## monoclinic barium bismuthate in C2/m, monoclinic, +1.5% uniaxial strain along [001]
HSE06 results
calculated band gap: 0.97 eV

## MgZnO2 in C2/m
r2SCAN results
calculated band gap: 2.87 eV
measured: MgZnO2 (alloy, P63mc): band gap 4.5 eV (film)

## CdGa2AsPO7 in R3, rhombohedral
HSE06 results
calculated band gap: 3.82 eV

## K2TeO4 in I4/mmm, on the lattice of Rb2TeO4
r2SCAN results
calculated band gap: 1.59 eV

## Sc6HfZrO2 in Cm, monoclinic
MS0 results
calculated band gap: 0.00 eV

## RhPtAg2Al4 in P4mm, tetragonal
PBEsol results
calculated band gap: 0.00 eV

## C4H12CuN2O6 in C2/c, monoclinic
TM results
calculated band gap: 1.27 eV

## CsSnI2Br in Pmmm, orthorhombic, started as Pmmm
HSE06@PBE results
calculated band gap: 2.06 eV
measured: CsSnI2Br (phase not stated): optical gap 1.37 eV (Tauc plot)